First-principles data

With SevenNet-l3i5 (machine-learned potential), we obtain for SrAuGa2Sn in Imm2, #44 (remark: without LO-TO splitting) an ω_max(Γ) of 177 cm-1.

Calculations on Mg2SiO4 in Cmc21, #36 with r²SCAN (remark: without LO-TO splitting) yield an ω_max(Γ) of 899 cm-1. Experimentally, Mg2SiO4 (spinel, Fd-3m) has a highest zone-centre phonon of 837 cm⁻¹ (powder, micro-Raman).

With PBEsol, we obtain for Ta2GeSi3 in C2, #5 (remark: without LO-TO splitting) an ω_max(Γ) of 397 cm-1.

Calculations on BaPdZn2Ga in Imm2, #44 (at 2 GPa) with PET-MAD-S 1.6 (machine-learned potential) (remark: without LO-TO splitting) yield an ω_max(Γ) of 203 cm-1.

With PBEsol+D3(BJ), we obtain for CO2 in R-3m, #166 (remark: without LO-TO splitting) an ω_max(Γ) of 2305 cm-1. Experiment gives CO2 (alpha-CO2 (cubic), Pa-3) a highest zone-centre phonon of 2344 cm⁻¹ (film, 65 K, infrared transmission spectroscopy).

With PBEsol, we obtain for CuTaAl6 in P4/mmm, #123 (remark: without LO-TO splitting) an ω_max(Γ) of 348 cm-1.

With r²SCAN, we obtain for In2Au3As5 in R3m, #160 (remark: without LO-TO splitting) an ω_max(Γ) of 214 cm-1.

Calculations on Sr2Ag6AlGa3 in P-6m2, #187 with PBEsol (remark: without LO-TO splitting) yield an ω_max(Γ) of 278 cm-1.

Calculations on Cs2SnCl2I2 in I4/mmm, #139 (+1.6% biaxial strain in the (100) plane, other dimensions held) with HISS+SOC (remark: without LO-TO splitting) yield an ω_max(Γ) of 113 cm-1.

With r²SCAN, we obtain for ZnTeO4 in P2/c (on the lattice of ZnWO4) (remark: without LO-TO splitting) an ω_max(Γ) of 785 cm-1.

With rVV10, we obtain for TiSnTaSe6 in P3m1 (+2% biaxial strain in the (10-10) plane, other dimensions held) (remark: without LO-TO splitting) an ω_max(Γ) of 259 cm-1.

With HSE06+D3, we obtain for KH4WNS4 in I-4, #82 (remark: without LO-TO splitting) an ω_max(Γ) of 3267 cm-1.

With Stillinger-Weber (force field), we obtain for Cd3Zn2Se2Te3 in Imm2, #44 (+2% biaxial strain in the (010) plane, other dimensions held) (remark: without LO-TO splitting) an ω_max(Γ) of 295 cm-1.

Calculations on Ti2Pt2GeSi in R3m, #160 (-3% biaxial strain in the (0001) plane) with r²SCAN (remark: without LO-TO splitting) yield an ω_max(Γ) of 335 cm-1.

With HSE06, we obtain for Sr2CoAuN in P4/mmm, #123 (remark: without LO-TO splitting) an ω_max(Γ) of 764 cm-1.

With HSE06, we obtain for MgHgZn2Se4 in P-4m2, #115 (remark: without LO-TO splitting) an ω_max(Γ) of 317 cm-1.